{"compound": "ZrNbGa(10-10) slab", "space_group": "#194", "method": "r²SCAN", "work function Φ [eV]": 3.8}
{"compound": "MnFe₆Ga₃(10-2) slab", "space_group": "#11", "method": "r²SCAN", "work function Φ [eV]": 4.3}
{"compound": "Y₃Pd₂(11-20) slab", "space_group": "#148", "method": "r2SCAN+rVV10", "work function Φ [eV]": 3.0}
{"compound": "Sr₂CuMnO₃S(101) slab", "space_group": "#129", "method": "r²SCAN", "work function Φ [eV]": 3.8}
{"compound": "NbMo₆(11-23) slab", "space_group": "#166", "method": "r²SCAN", "work function Φ [eV]": 4.0}
{"compound": "Ti₄Zn₂O(100) slab", "space_group": "#227", "method": "r²SCAN", "work function Φ [eV]": 4.0}
{"compound": "Hf₄ZrC₄(31-2) slab", "space_group": "#12", "method": "r²SCAN", "work function Φ [eV]": 3.5}
{"compound": "CaPb₃(111) slab", "space_group": "#221", "method": "r²SCAN", "work function Φ [eV]": 3.6}
{"compound": "Pt₂Se₃(0001) slab", "space_group": "#166", "method": "r²SCAN", "work function Φ [eV]": 5.1}
{"compound": "hexagonal tantalum disilicide(22-43) slab", "method": "r2SCAN+rVV10", "work function Φ [eV]": 4.5, "experiment": "TaSi2 (P6422): work function 4.75 eV"}
{"compound": "Nb₅Ga₃(112) slab", "space_group": "#140", "method": "r²SCAN", "work function Φ [eV]": 3.8}
{"compound": "PbTe2", "space_group": "I4/mcm", "system": "(112) surface", "method": "r2SCAN+rVV10", "work function Φ [eV]": 4.3}
{"compound": "Hf2MnIr", "space_group": "Fm-3m", "system": "(311) surface, no spin", "method": "r²SCAN", "work function Φ [eV]": 3.7}
{"compound": "Hf₇N₈(11-1) slab", "space_group": "#2", "method": "r²SCAN", "work function Φ [eV]": 2.5}
{"compound": "tantalum monoboride(131) slab", "space_group": "#63", "method": "r²SCAN", "work function Φ [eV]": 3.7, "experiment": "TaB (Cmcm): work function 2.89 eV"}
{"compound": "Nb₄NiGe(301) slab", "space_group": "#97", "system": "spin-restricted", "method": "r²SCAN", "work function Φ [eV]": 3.9}
{"compound": "Zr₂Ge(101) slab", "space_group": "#140", "method": "GGA-PBEsol", "work function Φ [eV]": 3.5}
{"compound": "Sr8Ni", "space_group": "Fm-3m", "system": "(111) surface", "method": "r²SCAN", "work function Φ [eV]": 2.6}
{"compound": "Y₃Zr₂N₄(101) slab", "space_group": "#12", "method": "r²SCAN", "work function Φ [eV]": 2.3}
{"compound": "Sr₇In₃N₂(100) slab", "space_group": "#65", "method": "GGA-PBEsol", "work function Φ [eV]": 2.8}
{"compound": "RhTh2Br2", "space_group": "R-3m", "system": "(0001) surface", "method": "r2SCAN+rVV10", "work function Φ [eV]": 4.3}
{"compound": "RuGe₂(10-1) slab", "space_group": "#12", "method": "r²SCAN", "work function Φ [eV]": 4.6}
{"compound": "Ba₄SnSb(112) slab", "space_group": "#141", "method": "r²SCAN", "work function Φ [eV]": 1.6}
{"compound": "Pd₄Cu₃(31-1) slab", "space_group": "#12", "method": "r²SCAN", "work function Φ [eV]": 5.0}
{"compound": "CaBi3O6", "space_group": "R-3", "system": "(11-20) surface", "method": "r²SCAN", "work function Φ [eV]": 4.3}
{"compound": "Mg₃Au₂(110) slab", "space_group": "#139", "method": "r²SCAN", "work function Φ [eV]": 4.1}
{"compound": "LiY₃Te₄(0001) slab", "space_group": "#166", "method": "r2SCAN+rVV10", "work function Φ [eV]": 3.0}
{"compound": "FeGe", "space_group": "C2/m", "system": "(311) surface", "method": "r²SCAN", "work function Φ [eV]": 4.4}
{"compound": "η-AuSn₄(010) slab", "space_group": "#68", "method": "r²SCAN", "work function Φ [eV]": 4.0}
{"compound": "Ba₃Nb₂S₇(001) slab", "space_group": "#139", "method": "r²SCAN", "work function Φ [eV]": 3.3}
{"compound": "Y₂Ge(201) slab", "space_group": "#62", "method": "r2SCAN+rVV10", "work function Φ [eV]": 3.4}
{"compound": "HfPt3", "space_group": "Pmmn", "system": "(100) surface", "method": "r²SCAN", "work function Φ [eV]": 5.0}